According to r2SCAN meta-GGA, CaAuGaO4 (C2/c) has a theoretical energy band gap of 1.9 eV.

According to revTPSS, Hf2TaFe8Al (P-4m2) has a theoretical energy band gap of 0.0 eV.

At the r2SCAN+U level, cobalt fluoride (Pbcn) shows a theoretical energy band gap of 3.8 eV.

At the HSE06 hybrid DFT level, Al2O3 (R-3m) shows a theoretical energy band gap of 4.2 eV. Experimentally, Al2O3 (phase not stated) has a band gap of 8.85 eV (perpendicular orientation).

According to HSE06 hybrid DFT, Li2FeP4O12 (Pnma) has a theoretical energy band gap of 4.5 eV.

At the r2SCAN+rVV10 level, B4O5S (P1) shows a theoretical energy band gap of 4.8 eV.

According to r2SCAN meta-GGA, dicalcium cuprate (Immm) has a theoretical energy band gap of 1.1 eV. Experiment gives it a band gap of 1.7 eV (electron spectroscopy).

According to HSE06 hybrid DFT, Cs3Li2InSn3 (Pnma) has a theoretical energy band gap of 0.9 eV.

According to HSE06 hybrid DFT, beta-calcium borohydride (P42/m) has a theoretical energy band gap of 6.6 eV.

At the HSE06 hybrid DFT level, Ca3NbO6 (P21) shows a theoretical energy band gap of 2.2 eV.

At the HSEsol level, indium diiodide (Pnna) shows a theoretical energy band gap of 2.3 eV.

At the HSE06 hybrid DFT level, Lu3B5O12 (Pmna) shows a theoretical energy band gap of 7.1 eV.

According to r2SCAN meta-GGA, Mo25Ge2Si8 (C2/c) (nonmagnetic calculation) has a theoretical energy band gap of 0.0 eV.

According to HSEsol, KLiMg2Sb2 (P-3m1) has a theoretical energy band gap of 1.7 eV.

At the r2SCAN+U level, SrMn3O4 (P4/mmm) shows a theoretical energy band gap of 0.0 eV.

According to r2SCAN meta-GGA, NaPd2Al (Fm-3m) has a theoretical energy band gap of 0.0 eV.

According to r2SCAN+D4, Te (Pm-3m) has a theoretical energy band gap of 0.0 eV. When Te (P3221) is measured, the band gap is 0.33 eV.

According to HSE06 hybrid DFT, Be4SiN4 (P2/m) has a theoretical energy band gap of 5.2 eV.

According to HSE06 hybrid DFT, BiGaO3 (Cm) has a theoretical energy band gap of 3.2 eV.

At the r2SCAN+rVV10 level, AlCO4 (P-1) shows a theoretical energy band gap of 1.6 eV.

At the HSE06 hybrid DFT level, MgSO3·5H2O (P1) shows a theoretical energy band gap of 6.5 eV.

At the HSE06 hybrid DFT level, Ac5Ge8 (Ama2) shows a theoretical energy band gap of 0.0 eV.

At the r2SCAN+rVV10 level, CaSnGe2Se4 (P4/mmm) shows a theoretical energy band gap of 0.0 eV.

According to HSE06 hybrid DFT, Cs2KAgF6 (Fm-3m) has a theoretical energy band gap of 3.1 eV.

At the r2SCAN meta-GGA level, Y10TiB16O3 (P-3m1) shows a theoretical energy band gap of 0.0 eV.

According to r2SCAN meta-GGA, Nb3In6Si (P-6m2) has a theoretical energy band gap of 0.0 eV.

At the r2SCAN meta-GGA level, Ba2NbAs3 (Pnma) (nonmagnetic calculation) shows a theoretical energy band gap of 0.7 eV.

At the r2SCAN meta-GGA level, Ba3NiTe4 (Pmmn) shows a theoretical energy band gap of 0.0 eV.

According to DD-RSH-CAM with spin-orbit coupling, Cd5Se4S (P3m1) has a theoretical energy band gap of 2.0 eV.

At the r2SCAN meta-GGA level, Ca3LaMnBi5 (P4/nmm) shows a theoretical energy band gap of 0.0 eV.

At the r2SCAN+rVV10 level, ZnGa2HfS6 (P-1) shows a theoretical energy band gap of 1.6 eV.

At the r2SCAN meta-GGA level, BaMn3S4 (Ama2) shows a theoretical energy band gap of 2.0 eV.